1. hexagonal LuMgPt (No. 189): r²SCAN net spin moment 0.00 μB per atom
2. hexagonal H2N3Nb4Ru (No. 187): r²SCAN net spin moment 0.00 μB per atom
3. Ba3BeO3Te (P63/mmc): GGA-PBE net spin moment 0.00 μB per atom
4. tetragonal Os2P6Ru4Th3 (No. 139): r²SCAN E_f -0.99 eV per atom
5. EuIrPt (Imma): r²SCAN E_f -0.81 eV per atom
6. Pb2MnNbO6 (P21/c): r2SCAN+rVV10 average volume per atom 12.7 Å³ per atom
7. rhombohedral BaF6Ti (No. 166): r2SCAN+U ρ 4.34 g cm⁻³, formation energy ΔEcp relative to the most competing phases -95 meV atom⁻¹
8. orthorhombic GaKO2 (No. 19): GGA-PBEsol average volume per atom 14.9 Å³ per atom [experimental value: GaKO2 (Pbca): volume 15.07 Å³/atom (diffraction)]
9. WC-type MoP: GGA-PBE bulk modulus 220 GPa [experimental value: bulk modulus 213 GPa (WC-type hexagonal, powder, 300 K, high-pressure synchrotron XRD)]
10. ScZr2CS2 (P63mc): GGA-PBEsol E_f -1.57 eV per atom
11. triclinic AuCl7Ta (No. 1): r2SCAN+D4 net spin moment 0.00 μB per atom
12. orthorhombic PdSrZn (No. 62): r²SCAN net spin moment 0.00 μB per atom
13. orthorhombic Ca3GeZn5 (No. 46): r²SCAN cohesive energy of the solid 2.35 eV per atom, density of states at the Fermi level 0.408 per eV per atom
14. hexagonal BaBiO6Ta (No. 188): r²SCAN ρ 6.92 g cm⁻³, formation energy ΔEcp relative to the most competing phases 50 meV atom⁻¹, cohesive energy of the solid 5.60 eV per atom
15. tetragonal Ga2Hf2Mg (No. 127): GGA-PBE E_f -0.37 eV per atom
16. Ta2Re3Si4 (P21/c): r²SCAN net spin moment 0.00 μB per atom
17. hexagonal CuZn3Zr2 (No. 191): r²SCAN ρ 7.34 g cm⁻³, formation energy ΔEcp relative to the most competing phases 45 meV atom⁻¹, cohesive energy of the solid 3.56 eV per atom, density of states at the Fermi level 0.65 per eV per atom
18. rhombohedral Hg2O6RhTa (No. 155): r²SCAN E_f -1.40 eV per atom
19. rhombohedral AgCuF6K2 (No. 146): HSE computed band gap 2.70 eV
20. Ba3MgNb2O9 (P-3m1): r²SCAN net spin moment 0.00 μB per atom
21. half-Heusler AsBeLi: r²SCAN ρ 3.51 g cm⁻³, formation energy ΔEcp relative to the most competing phases 66 meV atom⁻¹, cohesive energy of the solid 3.26 eV per atom [experimental value: AsBeLi (ZrSiS type, P4/nmm): density 3.41 g/cm³ (single crystal)]
22. orthorhombic KRbSe (No. 62): r2SCAN+rVV10 E_f -1.30 eV per atom
23. orthorhombic FOTi (No. 59): r²SCAN E_f -3.31 eV per atom
24. monoclinic CrF2O2 (No. 14): r2SCAN+rVV10 ρ 3.31 g cm⁻³, formation energy ΔEcp relative to the most competing phases 114 meV atom⁻¹, cohesive energy of the solid 4.27 eV per atom
25. monoclinic I6In2Zr (No. 14): HSE computed band gap 1.86 eV
26. cubic CdNa2Te (No. 225): r2SCAN+rVV10 net spin moment 0.00 μB per atom
27. orthorhombic Ir2Mn (No. 62): r²SCAN net spin moment 0.00 μB per atom
28. tetragonal Cs3F7Mn (No. 127): r2SCAN+U ρ 4.49 g cm⁻³, formation energy ΔEcp relative to the most competing phases -5 meV atom⁻¹
29. CuFeO(PO4) (C2/c): a study of an altermagnet's splitting in HSE06 (with r2SCAN's k-mesh correction) (remark: from a coarse k-mesh) average altermagnetic spin splitting (HSE06) 0.085 eV
30. orthorhombic Mn2NaO3 (No. 71): r²SCAN maximum local magnetic moment 3.65 μ_B, spontaneous magnetization 0.00 T, magnitude of the spin polarization at the Fermi level 0.0 %, lowest energy among non-FM spin configurations, referenced to FM -73 meV per magnetic atom
31. K2ZnCrF6 (P4/mmm): HSE band gap narrowing due to parallel spin alignment (HSE06) 0.83 eV, HSE06 electronic gap with all magnetic moments aligned parallel 2.72 eV
32. 1T-S2Sn: HSE06+D3 computed minimum direct energy gap 2.84 eV, ρ 4.65 g cm⁻³, formation energy ΔEcp relative to the most competing phases -82 meV atom⁻¹ [experimental value: smallest direct gap 2.88 eV (CdI2 type, single crystal, forbidden direct transitions, optical absorption), density 4.5 g/cm³ (berndtite, synthetic)]